First-principles data

formula, space group, system, method, remark, result, measured
ordered Hf0.75Zr0.25Se2, -, "2D sheet, +3% uniaxial strain along the shortest lattice vector", HSE03, -, VBM depth below vacuum 6.03 eV, -
Pt2Ge, P63/mmc, at 15 GPa, GGA-PBEsol, -, length of lattice vector a 4.226 Å; c lattice constant 5.507 Å; D_calc 18.04 g/cm^3; average nearest-neighbor distance 2.545 Å, -
In2PAs, P-4m2, at 0.5 GPa, GGA-PBEsol, without LO-TO splitting, top zone-centre optical mode 302 cm⁻¹, -
sodium tetrathiophosphate, P-42_1c, under 1.5 GPa, DFT-LDA, -, ΔV/V -4.258 %, -
AuO4I, I-42m, -, PBE+D3(BJ), doubtful, volume 16.0 Å3/atom, -
ordered Ge0.5Si0.5C, P3m1, +3.6% (11-20) biaxial strain, r²SCAN, -, computed band gap Eg 2.16 eV, -
thortveitite-type indium pyrosilicate, -, -, GGA-PBE, -, D_calc 4.835 g/cm^3; average nearest-neighbor distance 1.733 Å; length of lattice vector a 6.720 Å; length of lattice vector b 8.753 Å; c lattice constant 4.765 Å; conventional-cell β 102.9 deg, "density 5112 kg/m³, or 5.112 g/cm³, a = 6.626, b = 8.604, c = 4.707 Å (single crystal, 300 K, single-crystal X-ray diffraction, on the paper's own axes)"
orthorhombic silicon(IV) sulfide, Ibam, under 4 GPa, DFT-LDA, -, effective mass of electrons 0.60 m_e, -
high quartz (silicon(IV) oxide), -, -, r²SCAN, -, volume 13.6 Å3/atom, volume 13.23 Å³/atom (diffraction)
SnMgO2, -, "sheet, +3% uniaxial strain along a shortest lattice vector", r²SCAN, doubtful, VBM depth below vacuum 3.66 eV, -
cobaltous oxide, P6_3/mmc, in the FeO lattice, GGA-PBE, -, net magnetic moment μ 0.00 μB/atom, -
Mg3CdO4, Pm-3m, at 1.5 GPa, HSE06@PBE, -, computed band gap Eg 2.71 eV, -